According to r2SCAN, Al6GaP4As3 (space group R3m) (biaxial ε∥ = +1.6%, (0001) plane) has a directionally averaged hole effective mass (harmonic mean) of 0.319 m_e, a strain energy of 6.312 meV/atom and an avg. in-plane stress (+ = tension) of 2.901 GPa.

At the PBEsol level, Mg4CdSnS6 (space group P2/m) (remark: without LO-TO splitting) shows a maximum zone-center phonon frequency (no LO-TO splitting) of 354 cm-1.

At the PBEsol level, AgBC4N4 (silver tetracyanoborate) (space group P-43m) shows an electron band mass of 2.76 m_e.

According to r2SCAN, Fe2InSi (space group P4/mmm) (remark: doubtful: it relaxed to a cell whose proportions differ from the given one's by over 8%) has a net spin moment of 0.94 μ_B/atom.

At the r2SCAN level, Zr3Ni4Ge4 (space group Immm) (-2.4% biaxial strain in the (001) plane) shows an electronic density of states near the Fermi level (within about 0.4 eV) of 0.412 states/eV per atom, a strain energy of 19.40 meV/atom and an avg. in-plane stress (+ = tension) of -8.761 GPa.

At the HSE06 level, wurtzite AlN (space group P63mc) shows an average volume per atom of 10.4 Å³/atom. In experiments on it, the volume is 10.43 Å³/atom (diffraction).

At the PBEsol level, Ba4Pd4Li3AuZn4 (space group R3m) shows a C33 of 58.84 GPa, a C44 of 11.89 GPa, a Hill-averaged Poisson ratio of 0.332, a polycrystalline longitudinal sound velocity of 3.205 km s⁻¹, a transverse elastic wave velocity in the polycrystal of 1.608 km s⁻¹ and a Debye temperature derived from elastic moduli of 187.3 K.

At the PET-OMat-S (machine-learned potential) level, Ru8Ga (space group I4/mmm) (remark: without LO-TO splitting) shows a maximum zone-center phonon frequency (no LO-TO splitting) of 232 cm-1.

According to PBEsol+D3(BJ), Ag2ZnSiS2Te2 (space group C2) (remark: doubtful: it includes the strain energy of another functional's geometry) has a formation energy per atom of -0.20 eV per atom.

According to r2SCAN, TiCoNi4Al8 (space group P2/m) has a mean Ti-site bond distance (CN = 14) of 2.708 Å.

At the r2SCAN level, Lu (lutetium) (space group P63/mmc) (uniaxial strain ε = +0.75% along [11-20]) shows an average volume per atom of 29.1 Å³/atom. Experimentally, unstrained Lu (P63/mmc) has a volume of 29.69 Å³/atom (diffraction).

At the HSE06 level, SrTiNiAs2 (space group I-4m2) (with the lattice vectors of SrVNiAs2) (remark: doubtful) shows a computed direct band gap of 0.590 eV.